First-principles data

With PBEsol+DMFT, we obtain for the (001) surface of Co4InS8 in F-43m (9.6 Å film) a largest paramagnetic-state d-shell local moment at long times of 0.203 Bohr magnetons, a largest instantaneous d-shell magnetic moment of 1.375 Bohr magnetons and a m*/m_band of 1.234. Calculations on Al₂Ni₂TaGe in I4/mmm, no. 139 with optB88-vdW yield an electronic density of states near the Fermi level (within about 0.4 eV) of 0.322 states/eV per atom. With DFT-HSE06, we obtain for Oᵢ⁰ in rhombohedral TaBiBa₂O₆ (40-atom cell) a calculated largest spacing between adjacent energy levels near the Fermi level of 3.822 eV and a calculated gap between the highest occupied and lowest unoccupied levels of 3.822 eV. In experiments on TaBiBa2O6 (R-3), the band gap is 3.2 eV (film, 40 nm, optical absorption). With DFT-PBEsol, we obtain for Cu₂BeCl₄ in I-42m, no. 121 an electron band mass of 0.35 m_e. Calculations on Zr4Pd4In2BiSb in I-4 with DFT-HSE06 yield an average volume per atom of 22 Å^3/atom. Calculations on V_Mg⁰ (next to 10 Mg and 2 Sn) in SnYMg₁₄ in P-6m2, no. 187 (32-atom cell, from the pure elements) with rMS-RPBEl (remark: doubtful: it includes the strain energy of another functional's geometry) yield a ΔEf of 0.8 eV. Calculations on Pd₂Y₃(100) surface in P4/mbm, no. 127 (7.7 Å film) with optB88-vdW yield an electronic density of states near the Fermi level (within about 0.2 eV) of 1.154 states/eV per atom. With DFT-r2SCAN, we obtain for Bi₂Au₂AgK₂Fr in C2/m, no. 12 a bulk modulus K of 19 GPa.